DFT results

* V2Os3 (space group I4/mmm): DFT (PBEsol) lowest optical phonon frequency at Γ (imaginary shown as negative) 61.10 1/cm
* Al4CO4 (space group Cmc21), -1% uniaxial strain along [010]: r2SCAN+D3(BJ)-ATM mean atomic volume 12.2 Å³ per atom [expt.: unstrained Al4CO4 (Cmc21): volume = 12.46 Å³/atom (diffraction)]
* TaNbW2C2 (tantalum niobium tungsten carbide) (space group P3m1, trigonal): r2SCAN meta-GGA calculated bandgap 0.00 eV
* MnHgS2 (manganese mercury sulfide) (space group P3m1, trigonal): DFT-LDA density of states within about 0.4 eV of the Fermi energy 0.347 states/eV per atom, spin polarization near EF -46.17 %, max. atomic spin moment ms 4.129 μ_B
* Sr2Ca2I3Br5 (space group Cm, monoclinic): DFT-LDA (remark: doubtful: it includes the strain energy of another functional's geometry) enthalpy of mixing ΔH_mix from the P2/m end members SrCaI4 and SrCaBr4 2.590 meV per atom
* MnAuF6 (manganese gold fluoride) (space group R-3, rhombohedral): r2SCAN meta-GGA lowest optical phonon frequency at Γ (imaginary shown as negative) -382.2 1/cm
* AgCNS (space group R3m, rhombohedral): DFT (PBEsol) enthalpy of formation 0.26 eV atom⁻¹ [expt.: AgCNS (C2/c): formation enthalpy = 88 kJ/mol (298 K)]
* CsRbZn2P2 (space group P-3m1): PET-OMat-S (machine-learned potential) mean atomic volume 28.1 Å³ per atom
* CaIr2SiGe (space group I4mm, tetragonal), +2% biaxial strain parallel to (100), zero out-of-plane strain: DFT (PBEsol) lowest optical phonon frequency at Γ (imaginary shown as negative) 117.2 1/cm
* RbBaSbCl6 (space group P312, trigonal): PET-OMAD-S+D3(BJ) (machine-learned potential) (remark: doubtful: it relaxed to a cell whose proportions differ from the given one's by over 8%; without LO-TO splitting) maximum zone-center phonon frequency (no LO-TO splitting) 242 1/cm
* AcLuS3 (actinium lutetium sulfide) (space group Cmcm, orthorhombic): r2SCAN+rVV10 calculated bandgap 1.19 eV
* CsCaIrH6 (cesium calcium iridium hydride) (space group F-43m, cubic): r2SCAN meta-GGA (remark: doubtful: two programs disagree under PBEsol) direction-averaged hole mass mh (harmonic mean) 7.129 m_e
* CGe2Si5 (space group I-42m, tetragonal): AM05 enthalpy of formation 0.12 eV atom⁻¹
* Ag6Al intermetallic (space group C2/m, monoclinic): HSE06 hybrid DFT mean atomic volume 17.3 Å³ per atom
* WTiSe3Te (space group P3m1, trigonal), (0001)-plane biaxial strain: -3%: rVV10 (remark: without LO-TO splitting) maximum zone-center phonon frequency (no LO-TO splitting) 324 1/cm
* sphalerite-type CdTe: r2SCAN meta-GGA mean atomic volume 35.2 Å³ per atom [expt.: volume = 34.01 Å³/atom (diffraction)]
* HfNb2C3 (hafnium niobium carbide) (space group P-3m1, trigonal): BEEF-vdW mean atomic volume 11.7 Å³ per atom
* SrNiAuGa intermetallic (space group R3m, rhombohedral): MACE-MPA-0 (machine-learned potential) (remark: without LO-TO splitting) maximum zone-center phonon frequency (no LO-TO splitting) 175 1/cm
* Al4P2AsSb (space group R3m): GFN1-xTB (tight binding) (remark: without LO-TO splitting) maximum zone-center phonon frequency (no LO-TO splitting) 416 1/cm
* YRh2NiB (yttrium rhodium nickel boride) (space group P4/mmm, tetragonal): r2SCAN+rVV10 mean atomic volume 13.8 Å³ per atom
* RbK3S2 (rubidium potassium sulfide) (space group P-4m2, tetragonal): DFT (PBEsol) polarization-averaged long-wavelength refractive index 1.788, birefringence (ne − no) 0.001
* PdSn2 intermetallic (space group Fm-3m, cubic): PET-OMAD-S (machine-learned potential) shear modulus (VRH average) 14.29 GPa, VRH-averaged elastic modulus E 40.66 GPa, elastic constant C11 115.8 GPa, elastic constant C12 73.11 GPa, elastic constant C44 10.88 GPa, highest Γ-point phonon frequency of the simulation cell 161.7 1/cm
* AgErS2 (silver erbium sulfide) (space group R-3m, rhombohedral), keeping the KErS2 lattice: optB86b-vdW+U max. atomic spin moment ms 2.915 μ_B
* CaZnGeSe4 (space group I-4, tetragonal): DFT (PBEsol) lowest optical phonon frequency at Γ (imaginary shown as negative) 58.49 1/cm, mean electronic dielectric constant ε∞ 6.648, polarization-averaged long-wavelength refractive index 2.578, birefringence (ne − no) -0.157
* MgCuGaSe3 (magnesium copper gallium selenide) (space group Cm, monoclinic): r2SCAN meta-GGA mean Cu-site bond distance (CN = 4) 2.420 Å
* L12 AgCu3, keeping the PdCu3 lattice: DFT (PBEsol) density of states within about 0.2 eV of the Fermi energy 0.322 states/eV per atom
* YPd2Sn (space group Fm-3m), at 7.5 GPa: HSEsol (remark: without LO-TO splitting) maximum zone-center phonon frequency (no LO-TO splitting) 195 1/cm
* MgZn2O3 (magnesium zinc oxide) (space group I4/mmm, tetragonal), (001)-plane biaxial strain: -1.6%: r2SCAN meta-GGA lattice parameter along the a axis 2.960 Å, c lattice constant 12.96 Å, density 5.939 g/cc, mean nearest-neighbor separation 2.093 Å, minimum first-shell coordination distance d_min of Zn 2.093 Å, longest center-to-vertex distance in the Zn coordination polyhedron 2.183 Å
* HgAs2S4 (space group C2/m, monoclinic): HSE06 hybrid DFT calculated bandgap 2.23 eV
* CsRb2Na3Bi2 (space group R-3m): r2SCANh calculated bandgap 0.78 eV
* RbNaPdC2 (rubidium sodium palladium carbide) (space group P3m1, trigonal): TASK calculated minimum vertical band gap 1.977 eV
* Be2SSe (space group I-42d, tetragonal), 5 GPa: HSE06 hybrid DFT calculated minimum vertical band gap 3.602 eV